Simulation summary

We ran rMS-RPBEl on ω-Nb (uniaxially strained by -1.5% along [1$\bar{1}$00]) and found that its density of states within about 0.2 eV of the Fermi level is 0.960 states/eV per atom, its mean Fermi velocity is 4.434 10⁵ m/s, its energy relative to the unstrained cell is 2.497 meV/atom and its uniaxial stress, positive in tension is -2.596 GPa.

We ran TM on α-Sn (space group No. 227) (uniaxially strained by -0.8% along [001]) and found that its density of states within about 0.2 eV of the Fermi level is 0.037 states/eV per atom, its energy relative to the unstrained cell is 0.487 meV/atom and its uniaxial stress, positive in tension is -0.427 GPa.

When Co$_2$MgY$_2$ (space group No. 71) (at 1.5 gigapascals) is calculated with DFT (LDA), the density of states within about 0.2 eV of the Fermi level is 0.592 states/eV per atom.

When BaMgSiSn$_2$ (space group No. 119) (using the BaMgGaSn$_2$ cell parameters) is calculated with MS2, the density of states within about 0.2 eV of the Fermi level is 0.301 states/eV per atom.

When CIn$_2$O (space group No. 166) is calculated with WC, the density of states within about 0.2 eV of the Fermi level is 0.144 states/eV per atom.

We ran DFT-PBEsol on Fe$_3$Ge (space group No. 225) (uniaxially strained by +1.2% along [111]) and found that its density of states within about 0.2 eV of the Fermi level is 0.763 states/eV per atom, its mean Fermi velocity is 2.716 10⁵ m/s, its spin polarisation near the Fermi level is -19.52 %, its largest spin moment on one atom is 2.569 μB, its energy relative to the unstrained cell is 1.788 meV/atom and its uniaxial stress, positive in tension is 4.105 GPa. Experiment gives unstrained Fe3Ge (Pm-3m) an ordered moment of 2.2 μB (for Fe, by magnetisation measurements).

We ran DFT-r2SCAN on InMg (space group No. 123) and found that its density of states within about 0.2 eV of the Fermi level is 0.363 states/eV per atom.

When Al$_2$NiRh (space group No. 65) is calculated with DFT-PBEsol, the density of states within about 0.2 eV of the Fermi level is 0.533 states/eV per atom, the mean Fermi velocity is 5.066 10⁵ m/s, the Drude plasma energy (mean over directions) is 5.947 eV and the resistivity times mean free path, ρλ (mean over directions) is 8.558 10⁻¹⁶ Ω m².

When CNbRuZr (space group No. 186) is calculated with DFT (LDA), the density of states within about 0.2 eV of the Fermi level is 0.513 states/eV per atom.

When NbO$_4$Sr$_2$ (space group No. 139) (+2% axial strain along [110] at fixed cross-section) is calculated with HSEsol, the density of states within about 0.2 eV of the Fermi level is 0.270 states/eV per atom, the energy relative to the unstrained cell is 3.810 meV/atom and the uniaxial stress, positive in tension is 4.162 GPa.

We ran LAK on AgIn$_2$ (space group No. 225) and found that its density of states within about 0.2 eV of the Fermi level is 0.381 states/eV per atom and its mean Fermi velocity is 12.47 10⁵ m/s.

We ran DFT-r2SCAN on NiPZn (space group No. 129) and found that its density of states within about 0.2 eV of the Fermi level is 0.391 states/eV per atom, its Drude plasma energy (mean over directions) is 4.945 eV, its Drude plasma energy (in the basal plane) is 5.370 eV, its Drude plasma energy (along c) is 3.959 eV, its resistivity times mean free path, ρλ (mean over directions) is 11.47 10⁻¹⁶ Ω m² and its resistivity times mean free path, ρλ (in the basal plane) is 9.842 10⁻¹⁶ Ω m².

We ran DFT-HSE06 on GaNiSn (space group No. 216) and found that its density of states within about 0.2 eV of the Fermi level is 0.254 states/eV per atom and its mean Fermi velocity is 12.84 10⁵ m/s.

When C$_4$NbW$_3$ (space group No. 38) is calculated with DFT (LDA), the density of states within about 0.2 eV of the Fermi level is 0.387 states/eV per atom.

When MoTa2W3 (space group P4/mmm) is calculated with OFR2, the density of states within about 0.2 eV of the Fermi level is 0.432 states/eV per atom.

We ran r2SCAN+SOC on Mg$_3$Ti$_2$ (space group No. 166) (using the Mg$_3$Hf$_2$ cell parameters) and found that its density of states within about 0.2 eV of the Fermi level is 0.723 states/eV per atom.

We ran DFT-r2SCAN on Pt3Te2 (space group R32) and found that its density of states within about 0.2 eV of the Fermi level is 0.296 states/eV per atom, its Drude plasma energy (mean over directions) is 3.754 eV, its Drude plasma energy (in the basal plane) is 3.754 eV, its Drude plasma energy (along c) is 3.753 eV, its resistivity times mean free path, ρλ (mean over directions) is 22.39 10⁻¹⁶ Ω m² and its resistivity times mean free path, ρλ (in the basal plane) is 21.76 10⁻¹⁶ Ω m².

When AgCdSc$_2$ (space group No. 123) (using the CdY$_2$Ag cell parameters) is calculated with DFT-r2SCAN, the density of states within about 0.2 eV of the Fermi level is 0.857 states/eV per atom and the mean Fermi velocity is 3.617 10⁵ m/s.

When Hf2S (space group P63/mmc) (+2.4% biaxial strain in the (10-10) plane) is calculated with DFT-HSE06 (remark: doubtful), the density of states within about 0.2 eV of the Fermi level is 0.394 states/eV per atom.

We ran mBEEF on As$_2$CNTi$_4$ (space group No. 164) and found that its density of states within about 0.2 eV of the Fermi level is 0.476 states/eV per atom.

We ran DFT (LDA) on rock salt NZr (space group No. 225) (uniaxially strained by -1.5% along [111]) and found that its density of states within about 0.2 eV of the Fermi level is 0.309 states/eV per atom, its mean Fermi velocity is 10.59 10⁵ m/s, its energy relative to the unstrained cell is 2.825 meV/atom and its uniaxial stress, positive in tension is -5.184 GPa.

We ran vdW-DF-cx on Cu2VTeS3 (space group Cm) (-0.75% biaxial strain in the (001) plane) and found that its density of states within about 0.2 eV of the Fermi level is 0.561 states/eV per atom, its energy relative to the unstrained cell is 0.730 meV/atom and its mean in-plane stress, positive in tension is -0.644 GPa.

When MoSnTe$_6$W (space group No. 8) is calculated with r2SCAN+rVV10, the density of states within about 0.2 eV of the Fermi level is 0.323 states/eV per atom.

When P$_2$V (space group No. 12) is calculated with BEEF-vdW, the density of states within about 0.2 eV of the Fermi level is 0.158 states/eV per atom.